C26H16O2 (space group P21/c, No. 14), P = 0.5 GPa by SCAN0 => calculated band gap 3.30 eV
ordered Mg0.25Cd0.75Se0.25Te0.75 (space group R3m, No. 160) by GW (G0W0@r2SCAN) => calculated band gap 1.93 eV
Sn4Si7C (space group Pm, No. 6), +1% equibiaxial strain in (010) by r²SCAN => calculated band gap 0.00 eV
C4HN5 (space group P21/c, No. 14), ε_[100] = +0.5%, uniaxial by DD-RSH-CAM => calculated band gap 7.05 eV
Ni3O8 (space group R-3) by HSE06 => calculated band gap 0.00 eV
germanium selenide (space group Pmma, No. 51) by LDA => calculated band gap 0.00 eV; vs experiment: GeSe (Pnma): band gap = 1.08 eV (powder, optical reflectance)
CsSbSeTe (space group R3m, No. 160) by r²SCAN => calculated band gap 0.96 eV
Fe6Ga2N (space group P4/mmm, No. 123), +0.8% equibiaxial strain in (001) by TM => calculated band gap 0.00 eV
Hf4MnCu (space group P4/mmm, No. 123), ε_[100] = +1%, uniaxial by PBEsol+DMFT => calculated band gap 0.00 eV
C20H16Br4InS8Se8 (space group P-1, No. 2), P = 2 GPa by HSE06+D3(BJ) => calculated band gap 0.00 eV
NbGeO4 (space group I-4, No. 82), constrained to the VGeO4 lattice by r²SCAN => calculated band gap 0.00 eV
lead zirconate (space group R-3c, No. 167), constrained to the CaZrO3 lattice by HSE06 => calculated band gap 3.80 eV
WNiP (space group P-62m, No. 189), ε_[0001] = -3.6%, uniaxial by r²SCAN => calculated band gap 0.00 eV
Rb3ErV2O8 (space group P-3m1, No. 164), +2.4% equibiaxial strain in (11-20) by r²SCAN (remark: not the ground state) => calculated band gap 3.17 eV
SrPbHf2O6 (space group Imm2, No. 44), +1.5% biaxial strain in (100), no Poisson relaxation by HSE06 => calculated band gap 4.78 eV
Pb5HgS4Se2 (space group P-6m2, No. 187) by HSE06 => calculated band gap 0.61 eV
Ti2ReIr2CoAl2 (space group P-4m2, No. 115) by PBEsol+DMFT => calculated band gap 0.00 eV
NbW3Ni4Ge4 (space group Pm, No. 6), +0.75% equibiaxial strain in (001) by HSE06 => calculated band gap 0.00 eV
Heusler Ni2CuSn by HSE03 => calculated band gap 0.00 eV
C4H9P7 (space group P21/m, No. 11), constrained to the C4H9As7 lattice by HSE12s => calculated band gap 0.00 eV
ordered Zr0.5Ti0.5VPd6 (space group I4/mmm, No. 139) by PBEsol+SOC => calculated band gap 0.00 eV
Ni5Al6 (space group Immm, No. 71), +2% biaxial strain in (001), no Poisson relaxation by r²SCAN => calculated band gap 0.00 eV
AsSeF (space group P63mc, No. 186) by HSE06 => calculated band gap 2.50 eV
Cs2HfBr5I (space group I4mm, No. 107), +2% equibiaxial strain in (110) by sX-LDA => calculated band gap 3.29 eV